[PBE] LaNdH6 (R-3m, rhombohedral), uniaxial strain ε = -3% along [11-20]: largest atomic spin magnetic moment = 2.925 Bohr magnetons, elastic strain energy = 3.236 meV atom⁻¹, σ (uniaxial, tension positive) = -3.219 GPa
[PBEsol] BaTiO3 (barium titanate) (Amm2, orthorhombic), uniaxial strain ε = +3% along [010]: maximum first-shell O–neighbour separation r_max = 1.970 angstrom, average transverse strain = -0.291 %
[PBEsol] V5B2Si (I4/mcm, tetragonal), uniaxial strain ε = -1% along [001]: volume = 10.9 Å³ per atom; vs measured: unstrained V5B2Si (I4/mcm): volume = 11.38 Å³/atom (diffraction)
[PET-OMat-S (machine-learned potential)] Hf6C5 (C2/m, monoclinic): G_VRH = 150.6 GPa, modulus of elasticity (Hill average) = 362.8 GPa, Poisson's ratio (Voigt–Reuss–Hill average) = 0.204, polycrystalline longitudinal sound velocity = 5.704 km s⁻¹, speed of sound (shear waves, polycrystal) = 3.478 km s⁻¹, elastic-constant Debye temperature TD = 477.9 K
[PBEsol] Pb2Ga (I4/mmm): theoretical density = 10.26 g/cc, average nearest-neighbor distance = 3.166 angstrom, length of lattice vector a = 3.464 angstrom, c lattice constant = 13.06 angstrom, average of the 10 shortest interatomic distances from the Ga site = 3.226 angstrom
[r2SCAN+rVV10] Ge2InGaTe5 (P3m1, trigonal) (remark: doubtful: it includes the strain energy of another functional's geometry): E_form = -0.17 eV per atom
[PBEsol] KNO2 (potassium nitrite) (Cm, monoclinic): computed bandgap energy = 2.43 eV
[PBE] MgZn4O5 (Cm): shortest O–neighbor distance in the first coordination shell = 1.981 angstrom, maximum first-shell O–neighbour separation r_max = 2.010 angstrom
[optB86b-vdW] cubic lanthanum aluminate, (001) plane strained biaxially by +2%, remaining dimensions unchanged (remark: without LO-TO splitting): highest optical phonon frequency at Γ = 661 cm⁻¹
[HSE06] ScInGa2O6 (Cm): computed minimum direct band gap = 3.545 eV
[PBE] ordered Si0.5Sn0.5 (Imm2, orthorhombic): volume = 27.8 Å³ per atom
[PBE] ordered Rb0.5Li0.5NbSe3 (R32, rhombohedral): theoretical density = 5.003 g/cc, average nearest-neighbor distance = 2.635 angstrom, length of lattice vector a = 7.044 angstrom, c lattice constant = 17.42 angstrom, average of the 3 shortest interatomic distances from the Rb site = 3.223 angstrom